Simulation summary

A neutral nickel antisite on the rhodium site (site 1 of 3) in Ni3Rh3Nb2 (space group Pmmm, No. 47) (32-atom cell, from the pure elements) was studied in DFT-r2SCAN, where its formation energy equals 0.54 eV.
Lu substituting for Nb (6-fold site) in Nb3B2 (space group P4/mbm) (16.7% Lu) was studied in DFT-r2SCAN, where its lattice constant a equals 6.301 Å, its lattice constant c equals 3.331 Å, its mean distance from the doped site to its 6 nearest neighbours equals 2.577 Å and its change in volume per atom equals 4.172 %.
FeSc2Mg (space group P4/mmm, No. 123) was studied in r2SCAN+SOC, where its calculated band gap equals 0.00 eV.
Within r2SCAN+D3(BJ)-ATM, the neutral potassium vacancy in KC2N2I (space group C2/m, No. 12) (24-atom cell) is found to have a net spin moment of the cell of 0.999 μB and a largest spin moment on one atom of 0.125 μB.
A neutral F interstitial in VTaO4 (space group C2/m) (36-atom cell) was studied in DFT-HSE06, where its largest shift of a host atom equals 0.636 Å.
Within r2SCAN+D3(BJ), delafossite AgInO2 (space group R-3m) is found to have a calculated widest gap near the Fermi level of 0.751 eV and a calculated gap between filled and empty levels of 0.751 eV. In the lab, it shows an optical gap of 1.9 eV (optical onset).
Within DFT-HSE06, the InHBr (010) surface (space group C2/m, No. 12) (13.1 Å film) is found to have a calculated band gap of 2.83 eV.
Nickel at the tantalum position in anti-CdI2-type tantalum hemicarbide (1 in 18) was studied in PET-OMat-S (machine-learned potential), where its substitution energy equals 2.11 eV.
Within MS1, calcium at the zirconium position (12-fold site) in Zr5Te4 (space group I4/m, No. 87) (1 in 15) (remark: doubtful: it includes the strain energy of another functional's geometry) is found to have a substitution energy of 1.59 eV.
Within HSE12s, the (100) surface of Mg3S2Se (space group Immm) (3.7 Å film) is found to have an electron affinity of 3.15 eV.
A neutral lead antisite on the sulfur site (site 1 of 2) in ordered PbS0.5Se0.125Te0.375 (space group P-1, No. 2) (32-atom cell, from the pure elements) was studied in DFT-r2SCAN, where its formation energy equals 2.98 eV.
Within SOGGA, the InAuSc (10-10) surface (space group P63/mmc, No. 194) (8.3 Å film) is found to have a density of states within about 0.2 eV of the Fermi level of 0.654 states/eV per atom.